First-principles data

r2SCAN meta-GGA predicts that hexagonal MgAu2Ga (space group P63/mmc, hexagonal) has a bulk elastic modulus of 107 GPa.

r2SCAN+rVV10 gives langasite-type La3Ga5ZrO14 a cell volume per atom of 13.3 A^3/atom.

DD-r2SCANH with spin-orbit coupling predicts that monoclinic SrAlSiN3 (space group P21, monoclinic) has a theoretical energy gap of 5.45 eV.

r2SCAN+rVV10 gives trigonal ordered Mg0.5Zn0.5Se0.5S0.5 (space group P3m1, trigonal) a net magnetization of 0.00 μB/atom.

r2SCAN meta-GGA predicts that Ba3Sc2O7 (space group I4/mmm) (remark: the magnetic order is undecided) has a max. atomic moment of 0.38 μB, a magnetization of 0.12 T, an abs(P(EF)) of 100 % and an energy of the lowest non-ferromagnetic order relative to the ferromagnetic state of 3 meV per magnetic atom.

r2SCAN meta-GGA predicts that tetragonal Ba2Bi (space group I4/mmm, tetragonal) has a Wulff shape elongation of 1.03, a flatness of the Wulff polyhedron of 1, an area fraction of the dominant facet family in the Wulff shape of 34 %, a weighted surface energy of the Wulff shape of 0.37 J m-2, an E_f of a 5 nm nanoparticle of -0.855 eV per atom and a sphericity of the equilibrium crystal shape of 0.91.

r2SCAN meta-GGA predicts that orthorhombic NbGaSi (space group Cmcm, orthorhombic) has a ρ of 6.85 g/cm3, a decomposition energy (negative if stable) of -4 meV per atom, a cohesive energy Ec of 5.13 eV per atom and a Fermi-level density of states of 0.22 per eV per atom.

When SrZn2N2 (P-3m1) is measured, the band gap is 1.6 eV (powder). HSE06 hybrid DFT gives trigonal SrZn2N2 (space group P-3m1, trigonal) a theoretical energy gap of 1.66 eV.